Calculated properties

formula, space group, case, method, result, expt.
Bi-I, -, "+3% strain along [1-100], no Poisson relaxation", HSE06, calculated band gap 0.00 eV, "unstrained Bi (R-3m): smallest direct gap 0.01 eV (semimetal, gap at L point, approximate)"
TaNb5Fe2, I4/mmm, -, PBEsol, density 9.968 g/cm³; mean distance to the nearest neighbour 2.708 Å; lattice constant a 4.475 Å; lattice constant c 12.60 Å; mean distance from the Fe site to its 8 nearest neighbours 2.684 Å, -
MgRuPdIn, "F-43m, No. 216", -, optB88-vdW, density of states within about 0.2 eV of the Fermi level 0.459 states/eV per atom; mean Fermi velocity 5.149 10⁵ m/s, -
Ag8Al, "I4/mmm, No. 139", (110) plane strained biaxially by -1.5%, PBEsol, lowest optical phonon at the zone centre (negative if imaginary) 87.91 cm⁻¹, -
Fr2K2OI2, "I4/mmm, No. 139", -, HSE06, lowest optical phonon at the zone centre (negative if imaginary) 27.03 cm⁻¹, -
Cu3Au-type Pt3Cd, -, -, r2SCAN, volume 16.0 Å³/atom, -
Li3H2F, "P-3m1, No. 164", -, r2SCAN+D3(BJ)+SOC, formation energy -1.40 eV/atom, -
AuSbAs, P3m1, -, HSE06, density of states within about 0.2 eV of the Fermi level 0.364 states/eV per atom, -
Sc2InAl3Sb6, "Pm, No. 6", -, PET-OMat-S (machine-learned potential), formation energy -0.22 eV/atom, -
HfSeH2, "R-3m, No. 166", (0001) plane strained biaxially by -1%, optB88-vdW, calculated smallest direct gap 0.872 eV, -
Al3N2As, I-4m2, -, PBEsol, volume 13.7 Å³/atom, -
Cu2InGaTe4, "I-42m, No. 121", -, PET-OMat-S (machine-learned potential), lowest optical phonon at the zone centre (negative if imaginary) 46.18 cm⁻¹; mean lattice thermal conductivity at 300 K 6.694 W/(m K); lattice thermal conductivity across the c axis at 300 K 7.032 W/(m K); lattice thermal conductivity along the c axis at 300 K 6.018 W/(m K); mean lattice thermal conductivity at 300 K with a single isotope of each element 6.791 W/(m K), -
MgSc2Sn, "P4/mmm, No. 123", -, PBEsol, resistivity at 300 K 26.0 μΩ cm, -
Sn2S3Se, Imm2, -, LDA, calculated band gap 0.63 eV, -
Li3H3I2ClBr3, Cm, +0.5% biaxial strain in the (001) plane, AM05, "energy relative to the unstrained cell 0.080 meV/atom; mean in-plane stress, positive in tension 0.111 GPa", -
WCo2B4, Immm, -, PBEsol, calculated band gap 0.00 eV, -
Rb3KS2, P-4m2, -, r2SCAN, hole mass (harmonic mean over directions) 2.788 m_e, -
SrCuIn2Sn, "I4mm, No. 107", in the unit cell of SrAgIn2Sn, r2SCAN, mean distance to the nearest neighbour 2.881 Å; mean distance from the Cu site to its 5 nearest neighbours 2.738 Å, -
VAuGa, "P-62m, No. 189", in the unit cell of VIrGa, PBEsol, density of states within about 0.2 eV of the Fermi level 0.991 states/eV per atom; spin polarisation near the Fermi level 20.58 %; largest spin moment on one atom 0.951 μB, -
SiP, "C2/m, No. 12", -, r2SCAN+D4, volume 20.7 Å³/atom, "SiP (Cmc21): volume 20.64 Å³/atom (293 K, diffraction)"
Co3Cu, "I4/mmm, No. 139", -, LDA, density of states within about 0.2 eV of the Fermi level 1.400 states/eV per atom; mean Fermi velocity 2.263 10⁵ m/s; spin polarisation near the Fermi level -75.98 %; largest spin moment on one atom 1.645 μB, -
Zn7S2Se3Te2, "R3m, No. 160", -, PBEsol, hole mass (harmonic mean over directions) 0.230 m_e; shear modulus (Hill average) 28.20 GPa; Young's modulus (Hill average) 73.47 GPa; elastic constant C11 105.8 GPa; elastic constant C12 41.87 GPa, -
LuIn2AuO6, "P-1, No. 2", -, PBEsol, formation energy -1.71 eV/atom, -
Cs3SO4Cl, "P-43m, No. 215", -, DD-RSH-CAM, calculated band gap 8.45 eV, -
MgGeS2, P63mc, -, r2SCAN+rVV10, formation energy -0.85 eV/atom, -
FeIn, "Pm-3m, No. 221", -, r2SCAN, density 8.720 g/cm³; mean distance to the nearest neighbour 2.764 Å; lattice constant a 3.191 Å; mean distance from the In site to its 8 nearest neighbours 2.764 Å, -
CsKIn2O2, "Cm, No. 8", -, PBEsol, formation energy -1.10 eV/atom, -
Sr3W2O9, R-3m, -, r2SCAN, calculated smallest direct gap 3.050 eV, -
La3CSb, "Pm-3m, No. 221", -, PET-MAD-S 1.6 (machine-learned potential), bulk modulus 63 GPa, -
Ba2Pd2SiGe5, Amm2, -, PBEsol, formation energy -0.63 eV/atom, -
Hf2ZrS6, "Cm, No. 8", -, r2SCAN, electron effective mass 0.62 m_e, -
AgHg2GaTe4, "I-42m, No. 121", "under biaxial strain of +2.4% in the (001) plane, other dimensions fixed", PET-OMAD-S+D3(BJ) (machine-learned potential), lowest optical phonon at the zone centre (negative if imaginary) 23.63 cm⁻¹, -